Simulation summary

r2SCAN+U with independent particles and r2SCAN+U's gap, at 589 nm predicts that Fe8TiO14 (No. 146) (gap: own, wavelength: 589, thickness: 500) has a n at 589 nm (for ħω < direct Eg) of 2.82 and a refractive-index anisotropy Δn at 589 nm (when below the direct energy gap) of 0.174.

rev-vdW-DF2 gives YCI (No. 12) an average volume per atom of 24 Å³ per atom. In the lab, it shows a volume of 24.03 Å³/atom (diffraction).

r2SCAN+rVV10 predicts that Ca6N2Te3 (12-32) (No. 167) has a surface energy γ of 0.8 J/m2.

r2SCAN predicts that Fe2ReIn (No. 63) has an elongation of the Wulff shape of 1, an equilibrium morphology flatness of 5.87, a proportion of the equilibrium particle surface occupied by the dominant facet type of 76 %, a weighted surface energy γ̄ (Wulff shape) of 0.68 J/m2, a formation energy of a 5 nm nanoparticle of 0.191 eV atom⁻¹ and an ECS sphericity of 0.57.

r2SCAN gives SrCa3Cu4N4 (No. 44) a calculated band-gap energy of 0.0 eV.

r2SCAN predicts that MgSc2SnO6 (No. 148) has a ΔHf of -3.0 eV atom⁻¹.

a calculation of Ce³⁺'s light (r2SCAN+U ΔSCF and a learned potential's force constants) gives LaMgSiO4F (No. 15) a spectral width of each of the two Ce³⁺ luminescence bands at T = 300 K of 225 meV.

r2SCAN predicts that Tl2MgO4 (No. 227) has a modulus of rigidity of 43 GPa and a Young's modulus of elasticity of 116 GPa.

PBEsol gives RbBe2ScAl6V2O18 (No. 166) (compare: mixture) a PBEsol equilibrium volume of 11.13 Å³ per atom and an energy of formation ΔEf (GGA-PBEsol) of -2.877 eV atom⁻¹.

r2SCAN predicts that FeRh (P4/nmm) has a crystallographic density Dx of 9.85 g/cc, a cohesive energy per atom of 5.25 eV atom⁻¹ and a N(EF) of 0.598 per eV per atom.

r2SCAN predicts that Ba6Sr20MgO26 (No. 107) has a crystallographic density Dx of 5.13 g/cc, a signed distance to the hull of all other phases (positive above) of 68 meV per atom and a cohesive energy per atom of 5.15 eV atom⁻¹.

r2SCAN predicts that ScNi4Ge (No. 66) has a magnetization M of 0.0 μB/atom.

r2SCANh predicts that WSi2N4 (No. 187) has an average volume per atom of 11 Å³ per atom.

r2SCAN gives TaNb2AuC2S (No. 187) a crystallographic density Dx of 10.41 g/cc, a signed distance to the hull of all other phases (positive above) of 54 meV per atom, a cohesive energy per atom of 6.76 eV atom⁻¹ and a N(EF) of 0.32 per eV per atom.

DD-RSH-CAM, as a correction to r2SCAN gives the (100) surface of orthorhombic LaScO3 (Pnma) a DD-RSH-CAM ionization potential of 7.54 eV and an electron affinity χ calculated with DD-RSH-CAM of 0.31 eV.

r2SCAN predicts that α-Zr (10-12) (No. 194) has a surface energy γ of 1.8 J/m2. Experimentally, Zr (α (hcp), P63/mmc) has a mean surface energy of 1.9 J/m².

r2SCAN gives Al2O3 (R-3) a ΔHf of -3.2 eV atom⁻¹. Experiment gives Al2O3 (α, R-3c) a formation enthalpy of -1675.7 kJ/mol.

r2SCAN gives CoGe (No. 62) a largest atomic magnetic moment of 1.03 Bohr magnetons, a saturation magnetization of 0.00 T and an energy of the lowest non-ferromagnetic order relative to the ferromagnetic state of -55.2 meV per magnetic atom.

r2SCAN predicts that La11AgNb4O28 (No. 1) has a magnetization M of 0.0 μB/atom.

r2SCAN gives MgPt2Sn3 (2 1 1) (No. 224) a surface energy γ of 1.1 J/m2.

r2SCAN gives a (0001)-oriented surface of La2O2(O2) (No. 152) a surface energy γ of 0.8 J/m2.

r2SCANh gives BaMnO2 (No. 152) a calculated smallest direct gap of 2.58 eV, a calculated band gap including spin-orbit coupling of 2.34 eV, a crystallographic density Dx of 5.42 g/cc and a signed distance to the hull of all other phases (positive above) of -11 meV per atom.

r2SCAN gives the (8-3-52) surface of Ti6TaRu7 (R-3) a vacuum work function of 3.7 eV.

r2SCAN predicts that LiGaO2 (Pnma) has a r2SCAN electronic dielectric constant of 3.62. Measurements on LiGaO2 (Pna21) find an electronic permittivity of 3.03 (along a, by spectroscopic ellipsometry).

HSE06 gives CaY6Nb6O18 (R-3) a calculated band-gap energy of 2.2 eV.

r2SCAN predicts that Mg2TaN3 (P21/c) has an average volume per atom of 10 Å³ per atom.

HSE06 gives LiMgAl3P4 (No. 31) a calculated band-gap energy of 2.6 eV.

r2SCAN predicts that Li2Sc3Zr5N9 (No. 10) has a modulus of rigidity of 157 GPa and a Young's modulus of elasticity of 375 GPa.

r2SCAN+rVV10 predicts that CsRbMo3Tc3Sb3Se3 (No. 11) has a magnetization M of 0.0 μB/atom.

r2SCAN gives CaPd9Hg2 (1 1 8) (No. 139) a surface energy γ of 1.2 J/m2.

r2SCAN+rVV10 gives GaHfSe3 (R-3) a modulus of rigidity of 21 GPa and a Young's modulus of elasticity of 52 GPa.

r2SCAN+rVV10 predicts that the (11-20) surface of AgBe2AlO4 (P-3m1) has a surface energy γ of 1.6 J/m2.